First-principles data

When InSe [R3m] is calculated with LDA, the volume is 28 Å³/atom. When InAlO3 [Cm] is calculated with SevenNet-l3i5 (machine-learned potential), the volume is 12 Å³/atom. When HfTiO₄ [C2/m] is calculated with SevenNet-0+D3(BJ) (machine-learned potential), the volume is 13 Å³/atom. We ran MACE-MPA-0 (machine-learned potential) on CaAl2Si2 [P-3m1] and found that its volume is 21 Å³/atom. Measurements on CaAl2Si2 (P-3m1) find a volume of 21.11 Å³/atom (diffraction). We ran r2SCAN on Sr2PbAl3Ge3H3 [R3] and found that its volume is 20 Å³/atom. When ZrTaIr₂Si₂ [Pmn2₁] is calculated with PET-OMat-S (machine-learned potential), the volume is 16 Å³/atom. We ran PET-OMat-S (machine-learned potential) on RuCuAl₄ [P4/mmm] and found that its volume is 17 Å³/atom. When YB₆ [Pm3̄m] is calculated with PET-OMat-S (machine-learned potential), the volume is 10 Å³/atom. We ran EAM (force field) on Fe₂Pt₈Co₅Ni [I4̄2m] and found that its volume is 13 Å³/atom. We ran EAM (force field) on Fe₃Co₃Ni₂Pd [P31m] and found that its volume is 12 Å³/atom. We ran PBEsol on Cd₂TeSe [P4/mmm] and found that its volume is 25 Å³/atom. When ZrSnSe4 [P2/m] is calculated with LDA, the volume is 24 Å³/atom. We ran PET-OMat-S (machine-learned potential) on orthorhombic NiGe and found that its volume is 14 Å³/atom. In experiments on NiGe (Pnma), the volume is 13.40 Å³/atom (diffraction). When rhombohedral perovskite LaAlO₃ is calculated with SevenNet-0 (machine-learned potential), the volume is 11 Å³/atom. When it is measured, the volume is 10.85 Å³/atom (diffraction). We ran PBEsol on In₂GaAl₃Sb₅As [Cm] and found that its volume is 30 Å³/atom. When TaNb₂C₃ [Immm] is calculated with PBEsol, the volume is 11 Å³/atom.